DFT results

Formula; Symmetry; Case; Functional; Remark; Result; experiment
monoclinic GaAlO3; Cc, No. 9; (010) surface, 8.4 Å thick film; HSE06@PBE; -; computed minimum direct band gap 4.962 eV; GaAlO3 (alloy, R-3c): band gap = 6.45 eV (film, XPS energy-loss onset)
monoclinic Hf2Ta2NbC5; Cm, No. 8; Pb atom occupying a Ta lattice site (site 2 of 2), 1 out of 6; DFT-r2SCAN; -; near-Fermi-level density of states (DOS, window half-width ≈ 0.4 eV) 0.252 states/eV per atom; -
rhombohedral ordered GaP0.6As0.4; R3m, No. 160; -; DFT-PBE; -; E_f -0.39 eV per atom; -
orthorhombic TiTaSi2; Immm, No. 71; (100) surface, 8.9 Å thick film; DFT (LDA); doubtful; near-Fermi-level density of states (DOS, window half-width ≈ 0.2 eV) 0.722 states/eV per atom; -